4Hc-TaSe2 (P63mc): theory against experiment

### Volume
| source | value | notes |
|---|---|---|
| r2SCAN+D3(BJ) | 22.06 Å³/atom | calculated |
| PBE+D3(BJ) | 21.04 Å³/atom | calculated |
| BEEF-vdW | 24.04 Å³/atom | calculated |
| vdW-DF-cx | 21.34 Å³/atom | calculated |
| vdW-DF3-opt2 | 21.69 Å³/atom | calculated |
| optB86b-vdW | 21.9 Å³/atom | calculated |
| vdW-DF2 | 25.09 Å³/atom | calculated |
| r2SCAN+rVV10 | 22.3 Å³/atom | calculated |
| rev-vdW-DF2 | 21.91 Å³/atom | calculated |
| experiment | 21.75 Å³/atom | diffraction |

### Lattice constant c
| source | value | notes |
|---|---|---|
| rVV10 | 25.8 Å | calculated |
| rev-vdW-DF2 | 25.56 Å | calculated |
| r2SCAN+rVV10 | 25.8 Å | calculated |
| PBE+D3(BJ) | 24.79 Å | calculated |
| r2SCAN+D3(BJ) | 25.68 Å | calculated |
| experiment | 25.532 Å | diffraction |

### Lattice constant a
| source | value | notes |
|---|---|---|
| rev-vdW-DF2 | 3.449 Å | calculated |
| rVV10 | 3.497 Å | calculated |
| r2SCAN+rVV10 | 3.451 Å | calculated |
| PBE+D3(BJ) | 3.426 Å | calculated |
| r2SCAN+D3(BJ) | 3.45 Å | calculated |
| experiment | 3.436 Å | 4H(c) |
| experiment | 3.434 Å | 4Hc |